Crystal; Symmetry; System; Functional; Result; experimental value
A15 V3Ga; -; -; PBE; lattice parameter a 4.787 Å; a = 4.826 Å
langasite-type Sr3Ga3Si2TaO14; -; -; PBEsol; "lattice parameter a 8.283 Å; lattice parameter c 5.067 Å"; a = 8.293, c = 5.078 Å (diffraction)
Ge3SSeTe; P3m1; -; rev-vdW-DF2; "lattice parameter a 3.999 Å; lattice parameter c 10.22 Å; D_calc 5.354 g/cm³; average nearest-neighbor distance ⟨d_NN⟩ 2.699 Å; mean interlayer d-spacing 10.22 Å"; -
AgInAsCl; P3m1; Zn substituting for In, 11.1% Zn doping; r2SCAN; "lattice parameter a 4.232 Å; lattice parameter c 7.105 Å; average of the 4 shortest interatomic distances from the doping site 2.421 Å; relative change in volume per atom -1.922 %"; -
Mg2CdAs2; P-4m2; -; PBE; "lattice parameter a 3.941 Å; lattice parameter c 7.120 Å"; -
IrNiGe2; P2_1/m; -; PBEsol; "lattice parameter a 5.265 Å; b 3.603 Å; lattice parameter c 6.101 Å; D_calc 11.37 g/cm³; average nearest-neighbor distance ⟨d_NN⟩ 2.407 Å; β angle of the conventional unit cell 90.06 °"; -
ordered Ge0.1Si0.9; Cm; P substituting for Si (site 6 of 9), sublattice concentration 1/27; PBE; "lattice parameter a 12.85 Å; b 3.878 Å; lattice parameter c 9.472 Å; average of the 4 shortest interatomic distances from the doping site 2.352 Å; relative change in volume per atom -0.886 %"; -
CuAu-I ordered InGaAs2; P-4m2; Ge substituting for Ga, under +1.5% of biaxial strain in the (001) plane, 25% Ge; PBE; "lattice parameter a 4.277 Å; lattice parameter c 5.962 Å; average of the 4 shortest interatomic distances from the doping site 2.574 Å; relative change in volume per atom 0.976 %"; -
MgSiO3; C2/m; N substituting for O (site 2 of 3), sublattice concentration 1/18; LDA; "lattice parameter a 12.38 Å; b 2.878 Å; lattice parameter c 5.618 Å; average nearest-neighbor distance at the doped site 1.687 Å; relative change in volume per atom 1.122 %"; -
Na3CaYSe4; P-43m; Pb substituting for Y, 1 in 4; PBEsol; "lattice parameter a 6.502 Å; average of the 4 shortest interatomic distances from the doping site 2.870 Å; relative change in volume per atom 0.970 %"; -
Co9S8; I4/mmm; -; PBE; "lattice parameter a 6.923 Å; lattice parameter c 9.792 Å"; -
Rh2Al5; P6_3/mmc; -; PBEsol; "lattice parameter a 7.880 Å; lattice parameter c 7.828 Å"; a = 7.893, c = 7.854 Å (D8_11)